Formula  Symmetry  Case  Method  Mean atomic volume [Å³ per atom]  experiment
MoSn2Se3Te3  P3m1  -  SCAN+rVV10  26.9  -
Heusler MnCo2Si  Fm-3m  -  DFT (LDA)  10.4  volume 11.09 Å³/atom (diffraction)
Cu2CdGeTe4  I-4  -1.5% biaxial strain in the (001) plane  vdW-DF2  32.4  -
Cs2HgSe2  C2/m  -  DFT-HSE06  45.5  Cs2HgSe2 (Pbam): volume 39.83 Å³/atom (100 K, diffraction)
BGaN2  P3m1  -  DFT-r2SCAN  8.8  -
FeSc2Sn2Tl4  I4/mmm  -  DFT-PBEsol  23.1  -
ordered In0.4Ga0.6As0.6Sb0.4  R3m  -  PET-OMAD-S (machine-learned potential)  27.3  -
calcium selenide  P63/mmc  -  DFT-r2SCAN  26.6  -
L12 Fe3Pt  -  uniaxially strained by +3% along [110]  DFT-PBEsol  12.5  unstrained Fe3Pt (Pm-3m): volume 14.49 Å³/atom (diffraction)
Al3Mo2  I4/mmm  under 1.5 GPa pressure  DFT-r2SCAN  15.1  -
ordered W0.5Mo0.5AsBr  P3m1  under biaxial strain of -2% in the (0001) plane  PET-MAD-S 1.6+D3(BJ) (machine-learned potential)  20.2  -
In3AlAs2Sb2  P3m1  -  DFT-PBEsol  29.9  -
AuBaSn3  I4mm  under biaxial strain of -3% in the (001) plane  MACE-MPA-0 (machine-learned potential)  29.3  unstrained AuBaSn3 (I4mm): volume 27.75 Å³/atom (293 K, diffraction)
AsHgSbSr2  Cmc21  under biaxial strain of +0.5% in the (001) plane  DFT-r2SCAN  31.6  -
Sr2IrO4  P4/mmm  -  DFT-PBEsol  16.0  Sr2IrO4 (I41/acd): volume 13.89 Å³/atom (diffraction)
spinel zinc gallate  Fd-3m  -  DFT-HSE06  10.4  -
GeSb2Se4  I-4m2  -  vdW-DF3-opt1  25.8  -
CuNb  Pm-3m  -  DFT-PBEsol  14.7  -
PtY2Zn  P4/mmm  -  DFT-r2SCAN  21.9  -
CdMg4Se6Zn  C2  -  DFT-PBEsol  20.3  -
Zn2CrSe4  P-42m  -  r²SCAN+rVV10  25.9  -
B2 PdAl  Pm-3m  +0.5% uniaxial strain along [111]  EAM (force field)  16.1  -
C16H6N4O4  P21  under 1.5 GPa pressure  r²SCAN+D3(BJ)  9.7  C16H6N4O4 (P21) at ambient pressure: volume 10.83 Å³/atom (100 K, diffraction)
Cd2K2PbTe4  C2/m  -  DFT-r2SCAN  36.0  -